Simulation summary

Crystal & Symmetry & System & lab value & Theory & Remark & Result \\
\hline
SrAuGe & P-6m2 & - & - & PBEsol & - & near-Fermi-level density of states (DOS, window half-width ≈ 0.2 eV) 0.448 states/eV per atom; avg. Fermi velocity v_F 6.153 10⁵ m/s \\
tetragonal CuAlCl4 & No. 82 & - & - & PBEsol & without LO-TO splitting & highest phonon wavenumber at q = 0 (without LO–TO splitting) 469 1/cm \\
orthorhombic HfTiGe4 & No. 38 & +2.4% (001) biaxial strain & - & r2SCAN & - & maximum first-shell Ti–neighbour separation r_max 3.012 Å; relative change in the (001) interplanar spacing -1.920 % \\
tetragonal Sc3ZrCu2 & No. 123 & +1.2% (001) biaxial strain & - & PBEsol & - & near-Fermi-level density of states (DOS, window half-width ≈ 0.2 eV) 0.887 states/eV per atom; E(ε) − E(0) 2.396 meV per atom; mean biaxial stress (tension positive) 1.698 GPa \\
monoclinic FeAlO4 & No. 14 & - & - & LDA & not the ground state & near-Fermi-level density of states (DOS, window half-width ≈ 0.4 eV) 0.464 states/eV per atom; degree of spin polarisation around E_F -3.46 %; maximum local spin moment 1.977 Bohr magnetons \\
hexagonal Ba3B2Ti3O12 & No. 189 & +0.8% (0001) biaxial strain & unstrained Ba3B2Ti3O12 (P-62m): volume 13.03 Å³/atom (diffraction) & r2SCAN & - & volume per atom 13 Å³/atom \\
tetragonal LaZr2Ga2 & No. 139 & - & - & WC & - & near-Fermi-level density of states (DOS, window half-width ≈ 0.2 eV) 1.227 states/eV per atom \\
trigonal NiPtAs2 & No. 164 & - & - & PBEsol & - & near-Fermi-level density of states (DOS, window half-width ≈ 0.2 eV) 0.543 states/eV per atom; avg. Fermi velocity v_F 5.944 10⁵ m/s; Voigt–Reuss–Hill shear modulus 38.17 GPa; E_VRH 105.8 GPa; elastic constant C11 197.8 GPa; elastic constant C12 130.1 GPa \\
Cu2HgSnS4 & I-42m & - & - & PET-OMAD-S (machine-learned potential) & - & volume per atom 21 Å³/atom \\
tetragonal InO & No. 139 & - & - & r2SCAN & - & volume per atom 18 Å³/atom \\
rhombohedral Y3MoO6 & No. 148 & - & - & r2SCAN & doubtful & average electron effective mass 1.55 m₀ \\
tetragonal YRh2NiB & No. 123 & - & - & PET-MAD-S 1.6 (machine-learned potential) & without LO-TO splitting & highest phonon wavenumber at q = 0 (without LO–TO splitting) 525 1/cm \\
HfTaCN & Pmma & - & - & HSE06 & - & calculated bandgap 0.0 eV \\
tetragonal ZrAl2Mn3 & No. 123 & - & - & HSE06 & without LO-TO splitting & highest phonon wavenumber at q = 0 (without LO–TO splitting) 273 1/cm \\
trigonal BaSr2Sb2 & No. 164 & - & - & PBEsol+D3 & - & directionally averaged hole effective mass (harmonic mean) 0.229 m₀ \\
monoclinic C2HgN2S2 & No. 12 & - & - & HSE06+D3 & - & calculated minimum direct energy gap 3.619 eV \\
rhombohedral GaPbS & No. 166 & - & - & optPBE-vdW & - & near-Fermi-level density of states (DOS, window half-width ≈ 0.2 eV) 0.613 states/eV per atom \\
hexagonal LaGeAl & No. 194 & - & LaGeAl (I41md): volume 23.23 Å³/atom (diffraction) & rVV10 & - & volume per atom 24 Å³/atom \\
rhombohedral RbSbTe2 & No. 160 & - & - & PBEsol+D3(BJ) & - & calculated minimum direct energy gap 1.161 eV \\
tetragonal GePbCSn & No. 115 & - & - & HSE06 & - & volume per atom 23 Å³/atom \\
orthorhombic AgAlO2 & - & - & - & PBEsol+D3(BJ) & - & calculated minimum direct energy gap 1.032 eV \\
SrGeNb2O8 & C2/m & - & - & r2SCAN & doubtful & average electron effective mass 1.90 m₀ \\
monoclinic Ni5Pd3Ag2 & No. 5 & - & - & SevenNet-l3i5 (machine-learned potential) & - & E_f 0.1 eV per atom \\
tetragonal RbKLi2Se2 & No. 99 & -1.5% (110) biaxial strain & - & DD-RSH-CAM & - & calculated bandgap 4.5 eV \\
cubic Ca3PbF8 & No. 221 & +1.6% (001) biaxial strain & - & PET-OMAD-S (machine-learned potential) & - & E(ε) − E(0) 3.504 meV per atom; mean biaxial stress (tension positive) 2.428 GPa \\
cubic PtSb2 & No. 225 & - & - & HSE06 & - & near-Fermi-level density of states (DOS, window half-width ≈ 0.2 eV) 0.282 states/eV per atom \\
hexagonal YNi3Ag2 & No. 191 & - & - & HSE06 & without LO-TO splitting & highest phonon wavenumber at q = 0 (without LO–TO splitting) 266 1/cm \\
BSe & R-3m & - & - & r2SCAN+D3(BJ) & - & calculated minimum direct energy gap 3.280 eV \\
tetragonal MgLa2YN & No. 123 & same cell size and shape as MgLa2InN & - & HSE06 & - & calculated bandgap 0.0 eV \\
orthorhombic Cs3AgF4 & No. 71 & - & - & LDA & - & volume per atom 22 Å³/atom \\
tetragonal NiCu4 & No. 87 & - & - & AM05 & - & E_f 0.0 eV per atom \\
tetragonal Cs2SrMnI4Br2 & No. 139 & - & - & MACE-MPA-0 (machine-learned potential) & - & volume per atom 44 Å³/atom \\